| formula | space group | case | method | remark | result | measured |
|---|---|---|---|---|---|---|
| monoclinic AcLu3O6 | Cm, monoclinic | - | HSE | - | compression modulus 141 GPa | - |
| monoclinic Ag2BrH6IN2 | Pm, monoclinic | - | GGA-PBEsol | - | ΔHf -0.42 eV/atom | - |
| tetragonal CoCu2I4 | I-42m, tetragonal | - | r²SCAN | doubtful | electron effective mass m* 2.22 m0 | - |
| cubic AlCTi3 | Pm-3m, cubic | - | r²SCAN | - | cell parameter a 4.170 Å; theoretical density 4.180 g cm⁻³; average nearest-neighbor distance 2.258 Å | a = 4.156 Å (perovskite) |
| tetragonal Ga2NbRh3 | P4/mmm, tetragonal | on the lattice of VRh3Ga2 | MS2 | - | average DOS within approximately ±0.2 eV of the Fermi level 0.290 states/eV per atom | - |
| hexagonal NSc2 | P63mc, hexagonal | +1.2% biaxial strain in the (11-20) plane | HSE | - | average DOS within approximately ±0.2 eV of the Fermi level 0.536 states/eV per atom; E_strain 3.351 meV per atom; mean biaxial stress (tension positive) 2.702 GPa | - |
| monoclinic AgHfY | P21/m, monoclinic | - | HSEsol | - | volume 22.9 Å³ per atom | - |
| Sc2Se3 | Fddd | - | PET-MAD-S 1.6 (machine-learned potential) | - | volume 24.2 Å³ per atom | - |
| InGa5P3Bi3 | P3m1 | - | r²SCAN | - | ΔHf -0.10 eV/atom | - |
| tetragonal MgSSeZn | P4/mmm, tetragonal | - | WC | - | ΔHf -0.97 eV/atom | - |
| orthorhombic AgGaSe2 | Amm2, orthorhombic | - | r²SCAN | - | calculated band-gap energy 0.00 eV | AgGaSe2 (I-42d): band gap = 1.83 eV |
| CrW3Cu4Al4 | I4mm | - | r²SCAN | - | volume 13.7 Å³ per atom | - |
| Hf2TiCN | R3m | - | GGA-PBEsol | - | calculated band-gap energy 0.00 eV | - |
| BaMgAlSn2 | I-4m2 | +2.25% shear strain between [001] and [100] | GGA-PBEsol | - | average DOS within approximately ±0.2 eV of the Fermi level 0.398 states/eV per atom; E_strain 0.757 meV per atom; shear stress component 0.367 GPa | - |
| triclinic CdLiNaS2Se2Si | P1, triclinic | - | PET-MAD-S 1.6 (machine-learned potential) | - | volume 23.9 Å³ per atom | - |
| monoclinic Ge2SbScSe5 | Cm, monoclinic | - | GGA-PBEsol | - | lowest ω_opt(Γ) (< 0 if imaginary) 31.20 cm⁻¹ | - |
| monoclinic AlO4V | C2/m, monoclinic | - | SevenNet-l3i5 (machine-learned potential) | - | Hill shear modulus 53.36 GPa; Young's modulus E in the Hill approximation 142.1 GPa; Voigt-Reuss-Hill Poisson ratio ν_VRH 0.332; polycrystalline longitudinal sound velocity 7.857 km s⁻¹; transverse sound velocity vt of the polycrystalline aggregate 3.945 km s⁻¹; elastic-constant Debye temperature TD 584.3 K | - |
| tetragonal AlBeScSe4 | I-4, tetragonal | on the lattice of BeGaAlSe4 | GGA-PBEsol | without LO-TO splitting | highest phonon wavenumber at q = 0 (without LO–TO splitting) 492 cm⁻¹ | - |
| trigonal AsS2Y3 | P-3m1, trigonal | - | HSE | - | average DOS within approximately ±0.2 eV of the Fermi level 0.311 states/eV per atom | - |
| CdAl2Te4 | P-42m | - | HLE16 | - | relative permittivity εr (electronic contribution, averaged over directions) 6.078; directionally averaged long-wavelength refractive index 2.465 | - |
| tetragonal AsO5Ta | P4/nmm, tetragonal | - | r²SCAN+D3(BJ) | - | relative permittivity εr (electronic contribution, averaged over directions) 3.967; directionally averaged long-wavelength refractive index 1.992; double refraction (ne − no) 0.034 | - |
| hcp Ru | - | - | GGA-PBEsol | without LO-TO splitting | highest phonon wavenumber at q = 0 (without LO–TO splitting) 267 cm⁻¹ | - |
| tetragonal CdMoTi2 | P4/mmm, tetragonal | - | GGA-PBEsol | - | average DOS within approximately ±0.2 eV of the Fermi level 0.918 states/eV per atom; average Fermi velocity 3.052 10⁵ m/s; Hill shear modulus 41.31 GPa; Young's modulus E in the Hill approximation 112.1 GPa; C11 223.3 GPa; C12 110.8 GPa | - |
| cubic In2Mg6N | Fm-3m, cubic | - | r²SCAN | - | ΔHf -0.33 eV/atom | - |